Simulation summary

Calculations on IrCaRbH6 (F-43m, cubic) with r2SCAN+SOC yield a volume of 13 Å³ per atom.
With PET-OMAD-S+D3(BJ) (machine-learned potential), we obtain for TiAuIn (F-43m) (+2% biaxial strain in the (001) plane) a volume of 20 Å³ per atom.
With BEEF-vdW, we obtain for Sc4Ni3Mg (Im-3m, cubic) a volume of 17 Å³ per atom.
With PBEsol, we obtain for Ru6Al2NbTi3 (C2/m, monoclinic) a volume of 14 Å³ per atom.
Calculations on Ru2Zr2Ca (I4/mmm, tetragonal) with HISS yield a volume of 22 Å³ per atom.
Calculations on Ba2CoGa (R3m) with PBEsol yield a volume of 33 Å³ per atom.
With PET-OMat-S (machine-learned potential), we obtain for Ba2AuAs (R-3m) a volume of 39 Å³ per atom.
Calculations on Y4Rh3Pd (P4/mmm) with r2SCAN yield a volume of 20 Å³ per atom.
With PBEsol, we obtain for CaSrSb2N2 (Pm, monoclinic) a volume of 22 Å³ per atom.
Calculations on InGeTe (C2/m) with optPBE-vdW yield a volume of 33 Å³ per atom.
Calculations on AlTiIrTa (F-43m, cubic) with HISS (remark: not the ground state) yield a volume of 15 Å³ per atom.
With PBEsol, we obtain for InSc2Te (R3m, rhombohedral) a volume of 24 Å³ per atom.
With N12, we obtain for SnCs2Cl5I (I4mm, tetragonal) a volume of 36 Å³ per atom.
With SOGGA, we obtain for LaBa2AsO6 (Fm-3m, cubic) a volume of 15 Å³ per atom.
Calculations on nitrogen(IV) oxide (NO2) (Im-3, cubic) (under an applied pressure of 2 GPa) with PET-MAD-S 1.6+D3(BJ) (machine-learned potential) yield a volume of 11 Å³ per atom. When NO2 (Im-3) at ambient pressure is measured, the volume is 12.94 Å³/atom (100 K, diffraction).
With PBEsol, we obtain for AgCuSi2N2O2 (Pm, monoclinic) a volume of 13 Å³ per atom.